{"formula": "SrPbRu2O6", "sg": "I-42m", "xc": "r2SCAN", "net spin moment [μ_B/atom]": 0.4}
{"formula": "ordered Sn0.5Si0.5O2", "sg": "Pnc2", "xc": "AM05", "effective mass of electrons [m0]": 0.26}
{"formula": "PbSiAs2", "sg": "R3m", "case": "at 1.5 gigapascals", "xc": "PBE0", "remark": "doubtful: the step to a band edge, which was taken from another method's bands, may not hold here", "computed E_g [eV]": 0.6}
{"formula": "Nb4TaC2N3", "sg": "P-6m2", "xc": "PBE", "DOS near E_F (about ±0.2 eV) [states/eV per atom]": 0.423}
{"formula": "cubic tin monotelluride", "xc": "LDA", "remark": "doubtful: it includes the strain energy of another functional's geometry", "heat of formation [eV atom⁻¹]": -0.3, "experimental value": "formation enthalpy = -0.317 eV/atom (cubic)"}
{"formula": "ordered In0.5Ga0.5N", "sg": "P-4m2", "case": "sheared by +3.6% between the [110] and [001] axes", "xc": "HSE06@PBE", "computed minimum direct band gap [eV]": 1.305, "experimental value": "In0.5Ga0.5N (alloy, wurtzite, P63mc): band gap = 1.75 eV (film, 295 K, optical absorption)"}
{"formula": "PbSn4Te5", "sg": "I4/mmm", "xc": "PBE", "heat of formation [eV atom⁻¹]": -0.3}
{"formula": "ordered Ga0.6Al0.4As0.8P0.2", "sg": "R3m", "xc": "PBE", "mean atomic volume [Å³/atom]": 23}